Simulation summary

Task: estimate the HSE result for ordered LiTe₀.₅S₁.₅ (No. 14).
Answer: calculated VBM–CBM gap 1.62 eV
In experiments on it, the band gap is 1.95 eV (powder, diffuse reflectance).

Q: What does PBEsol+DMFT at 600 K with a fixed double counting give for Ni₅Fe₇ (No. 123) (double counting: fixed, bands: pbesol, kelvin: 600)?
A: The magnetic-ion contribution to the states at the poorer edge of the DMFT gap (0 if there is no gap or a wide band sets it) is 0.00 %.